{"compound": "wurtzite SiGe", "space_group": "P63mc", "method": "GFN1-xTB (tight binding)", "remark": "without LO-TO splitting", "highest Γ-point phonon frequency [cm^-1]": 333, "observed": "Si0.5Ge0.5 (diamond-type random alloy, Fd-3m): highest zone-centre phonon = 490 cm⁻¹ (film, 300 K, Raman scattering)"}
{"compound": "Bi4AsO4Br", "space_group": "C2/m", "method": "SevenNet-l3i5 (machine-learned potential)", "remark": "without LO-TO splitting", "highest Γ-point phonon frequency [cm^-1]": 434}
{"compound": "GeSiS4", "space_group": "I-4", "method": "GGA-PBEsol", "remark": "without LO-TO splitting", "highest Γ-point phonon frequency [cm^-1]": 523}
{"compound": "zinc-blende CdSe", "method": "DFT-LDA", "remark": "without LO-TO splitting", "highest Γ-point phonon frequency [cm^-1]": 176, "observed": "zone-centre TO phonon = 169 cm⁻¹ (zincblende, 300 K)"}
{"compound": "B2 ScAg", "method": "r2SCAN meta-GGA", "remark": "without LO-TO splitting", "highest Γ-point phonon frequency [cm^-1]": 165}
{"compound": "GaAl2PAs2", "space_group": "I-4m2", "system": "+2% biaxial strain in the (001) plane", "method": "GFN1-xTB (tight binding)", "remark": "without LO-TO splitting", "highest Γ-point phonon frequency [cm^-1]": 377}
{"compound": "BiAs3Se2Te4", "system": "two-dimensional (2D) nanosheet", "method": "GGA-PBE", "remark": "without LO-TO splitting", "highest Γ-point phonon frequency [cm^-1]": 202}
{"compound": "B2 TiRu", "system": "+2.4% uniaxial strain along [110]", "method": "PW91", "remark": "without LO-TO splitting", "highest Γ-point phonon frequency [cm^-1]": 218}
{"compound": "CdZnTe2", "space_group": "P-4m2", "method": "MACE-MPA-0+D3(BJ) (machine-learned potential)", "remark": "without LO-TO splitting", "highest Γ-point phonon frequency [cm^-1]": 169}
{"compound": "Ge3C", "space_group": "P63mc, hexagonal", "method": "GFN1-xTB (tight binding)", "remark": "without LO-TO splitting", "highest Γ-point phonon frequency [cm^-1]": 521}
{"compound": "Ba2CaTi3O9", "space_group": "P-3m1", "method": "rigid-ion Morse (force field)", "remark": "without LO-TO splitting", "highest Γ-point phonon frequency [cm^-1]": 791}
{"compound": "PbSe", "system": "two-dimensional (2D) nanosheet", "method": "RPBE", "remark": "without LO-TO splitting", "highest Γ-point phonon frequency [cm^-1]": 165}
{"compound": "L12 AlFe3", "space_group": "Pm-3m", "method": "r2SCAN meta-GGA", "remark": "without LO-TO splitting", "highest Γ-point phonon frequency [cm^-1]": 368}
{"compound": "Hg2ZnTe3", "space_group": "Imm2, orthorhombic", "system": "-0.75% biaxial strain in the (010) plane", "method": "Stillinger-Weber (force field)", "remark": "without LO-TO splitting", "highest Γ-point phonon frequency [cm^-1]": 261}
{"compound": "brookite TiO2", "space_group": "Pbca, orthorhombic", "system": "+1.5% biaxial strain in the (100) plane", "method": "rigid-ion Morse (force field)", "remark": "without LO-TO splitting", "highest Γ-point phonon frequency [cm^-1]": 841, "observed": "unstrained TiO2 (rutile, P42/mnm): highest zone-centre phonon = 826 cm⁻¹ (B2g, highest Raman-active mode)"}
{"compound": "Zn2STe", "space_group": "P3m1", "system": "at 1.5 GPa", "method": "PET-MAD-S 1.6 (machine-learned potential)", "remark": "without LO-TO splitting", "highest Γ-point phonon frequency [cm^-1]": 302}